Calculations on Sn on Ga's site next to a vacancy of O in InGaZnO4 (space group P2/m) (with its cations ordered, on the O site with 1 Ga + 3 In neighbours at a mean 2.15 Å, net spin 0 μB at charge +3 and 1 μB at charge +2, in a metastable form at charge +2) with r2SCAN (remark: one charge is never the lowest (negative U); the pair isn't bound at some charges; this method missed its lab check) yield a (3+/2+) charge transition level above the VBM of 0.59 eV and a (3+/2+) charge transition level below the CBM of 1.20 eV.

With PBEsol, we obtain for β-WB (space group Cmcm) an a-axis length of 3.153 Å, a lattice constant b of 8.4454 Å and a unit-cell edge length c of 3.0835 Å. Experiment gives it a = 3.135, b = 8.454, c = 3.066 Å (on the paper's own axes).

Calculations on a single Au adatom at an A-type step on Au(111) with transition-state theory on r2SCAN+rVV10 (remark: this method missed its lab check on barriers) yield an interlayer mass-transport rate per path, hopping mechanism, downward, at 25 °C of 1.8e+07 s⁻¹, an interlayer mass-transport rate per path, hopping mechanism, downward, at 100 °C of 1.7e+08 s⁻¹, an interlayer mass-transport rate per path, hopping mechanism, downward, at 250 °C of 2.1e+09 s⁻¹ and an interlayer mass-transport rate per path, hopping mechanism, downward, at 400 °C of 8.9e+09 s⁻¹.

Calculations on a silicon substitutional on lithium (Si_Li) in LiNbO3-type LiTaO3 with r2SCAN yield a QTAIM charge of the Si atom with the defect in the +3 charge state of 3.31 e.

With r2SCAN+rVV10, we obtain for Sn adatom on a free-standing 1H-MoS2 monolayer with two neighbouring V_S2 column vacancies, top and bottom S missing in each (remark: this method missed its lab check; a lower state that displaces an atom of the sheet isn't counted) a binding strength at the deepest site, measured from the isolated atom (positive if bound) of 3.60 eV, a lowest-energy-site energy with respect to bulk tin of -0.21 eV and a lowest-energy-site energy with respect to an adatom on the pristine monolayer of -2.41 eV.

With r2SCAN, we obtain for planar-constrained hexagonal h-Al0.75Sc0.25N with 8.33% of the cations replaced by Ga (-1% biaxial strain relative to the wurtzite phase's (0001) plane, one Al32Sc12Ga4N48 SQS cell) (remark: the same calculation in HSE06 missed its lab check) a calculated bandgap energy (counting any defect levels) of 2.21 eV.

With r2SCAN ΔSCF, we obtain for Pd on Si's site in diamond cubic Si (space group Fd-3m) (charge 0, atom: Si with 3 Si at 2.36 to 2.38 Å and 1 Pd at 2.37 Å, 2.4 Å from the defect) (remark: such values missed their lab check; the ground state's spin is unsure; one k-point can split like atoms by about 0.3 eV; the frozen core may make Si's shifts 10 to 20% too large; less sure, as charge may have moved towards the hole) a Si 2p core-electron binding energy shift (ΔCEBE) relative to the pristine lattice of 0.16 eV and a final-state contribution to the Si 2p core-level shift relative to the perfect crystal of -0.22 eV.

With r2SCAN+rVV10, we obtain for tetragonal (P42/nmc) Hf0.5Zr0.5O2 doped with 6.25 at.% C (cation basis) (fully relaxed, single Hf15Zr15C2O64 SQS) (remark: the tetragonal cell is distorted, and is tetragonal only on average) a CN_eff(C) of 3.0, an average bond length of C of 1.291 Å, a CN_eff(Hf) of 6.4, an average bond length of Hf of 2.121 Å, a CN_eff(Zr) of 6.5 and an average bond length of Zr of 2.141 Å.

Calculations on the reaction [C2H5O]* + Hf(MeCp)2Me(OMe) → Me* + [C2H5O]Hf(MeCp)2(OMe) (Hf(MeCp)2Me(OMe) = methoxo(methyl)bis(methylcyclopentadienyl)hafnium) at a full inhibitor layer of ethanol (bound by EtOH → C2H5O* + ½ H2; 6.7 per nm²), less one molecule per cell, on bare W(110) (1.48 nm² cell, gas at 10 Pa) with transition-state theory on rev-vdW-DF2//r2SCAN+rVV10 (remark: not checked against measurements; a higher saddle may lie on the way; an inhibitor lifts off the surface, over an unknown barrier; from a constrained structure, not a true saddle; includes a rearrangement of the surface; the reference layer relaxed to a lower form; the top may be a constrained point on the way into the layer; with estimated vibrations) yield a log10 of the net rate per site in s⁻¹ at 150 °C, ignoring competing reactions of -29.5, a log10 of the net rate per site in s⁻¹ at 250 °C, ignoring competing reactions of -24.8 and a log10 of the net rate per site in s⁻¹ at 350 °C, ignoring competing reactions of -21.7.

Calculations on t-phase (P42/nmc) ZrO2 with Ge dopants on 6.25% of cation sites and non-charge-compensating vacancies on 3.12% of O sites (fully relaxed, single Zr30Ge2O62 SQS) with r2SCAN (remark: the same calculation in r2SCAN+rVV10 missed its lab check) yield an energy difference from the polar Pca2_1 phase, E − E(Pca2_1) of -8.8 meV per formula unit.

With rev-vdW-DF2, we obtain for iPrOH adsorbed on Ru(0001), with a quarter layer of O in hcp hollows (2×2) (coverage 0.99 × 10¹⁴ cm⁻², molecular state) (remark: not checked against measurements) an adsorption energy, defined as E(adsorbate/surface) − E(surface) − E(free adsorbate) of -1.12 eV.

Calculations on tetragonal (P42/nmc) Hf0.5Zr0.5O2:Gd,F with Gd at a cation-site fraction of 6.25% and F at an anion-site fraction of 3.12% (fully relaxed, single Hf15Zr15Gd2O62F2 SQS) with r2SCAN+rVV10 yield a crystal density of 8.276 g cm⁻³ and an effective polar phonon frequency of 196 cm^-1.